Computed values

RhPtZnSn in Pmmm, no. 47
functional: HSE06
electronic density of states near the Fermi level (within about 0.2 eV): 0.210 states/eV per atom
Hill shear modulus: 67.58 GPa
Young's modulus (Voigt–Reuss–Hill average): 180.5 GPa
ν (Hill average): 0.336
longitudinal sound velocity vl (polycrystalline): 4.598 km s⁻¹
polycrystalline shear wave velocity: 2.288 km s⁻¹

SrCaPtAu in F-43m, no. 216
functional: PBEsol
electronic density of states near the Fermi level (within about 0.2 eV): 0.483 states/eV per atom
avg. Fermi velocity vF: 6.855 10⁵ m/s
Hill shear modulus: 23.09 GPa
Young's modulus (Voigt–Reuss–Hill average): 61.42 GPa
C11: 90.29 GPa
C12: 45.27 GPa

Cu2InGaS4 in I-4, no. 82
functional: PBEsol
remark: without LO-TO splitting
ω_max(Γ): 339 cm⁻¹

ScAs3Se6 in R3m, no. 160, at the lattice parameters of ScSb3Se6
functional: GW (G0W0 from PBEsol)
calculated band gap: 0.66 eV

Ga2S3 in R-3, no. 148
functional: PBEsol
remark: without LO-TO splitting
ω_max(Γ): 344 cm⁻¹
experiment: Ga2S3 (Cc): highest zone-centre phonon 411 cm⁻¹ (powder, infrared spectroscopy)

TaTi2InB in P4/mmm, no. 123
functional: HSE06
calculated band gap: 0.00 eV

SrCaPt3Zn in R3m, no. 160, at p = 20 GPa
functional: r2SCAN
electronic density of states near the Fermi level (within about 0.2 eV): 0.236 states/eV per atom

Ba2Ca3Ge in R-3m
functional: PET-MAD-S 1.6 (machine-learned potential)
ΔEf: -0.13 eV per atom

ZnWO4 in P2/c, -1% uniaxial strain along [010]
functional: TASK
calculated minimum vertical band gap: 3.861 eV

ScAu in P4/nmm, no. 129
functional: rev-vdW-DF2
electronic density of states near the Fermi level (within about 0.4 eV): 0.959 states/eV per atom

MoMgZn2 in P4/mmm, on the lattice of MoAgZn2
functional: r2SCAN
electronic density of states near the Fermi level (within about 0.2 eV): 0.455 states/eV per atom
avg. Fermi velocity vF: 5.798 10⁵ m/s
isotropically averaged Drude plasma energy: 5.917 eV
free-carrier plasma energy in the ab plane: 6.433 eV
c-axis unscreened plasma energy: 4.717 eV
bulk resistivity × MFP, directional mean: 9.846 10⁻¹⁶ Ω m²

ordered In0.5Ga0.5N in P3m1, no. 156, at p = 3 GPa
functional: vdW-DF-C09
mean atomic volume: 13.5 Å³/atom